Calculated properties

Task: estimate the DFT-LDA result for CaF2 [P42/mnm] (remark: without LO-TO splitting).
Answer: highest zone-center phonon 454 cm-1
When CaF2 (fluorite, Fm-3m) is measured, the highest zone-centre phonon is 320 cm⁻¹ (Raman spectroscopy).

Q: What does r²SCAN+rVV10 give for GeBi3SbS7 [P3m1]?
A: The calculated smallest direct gap is 0.823 eV.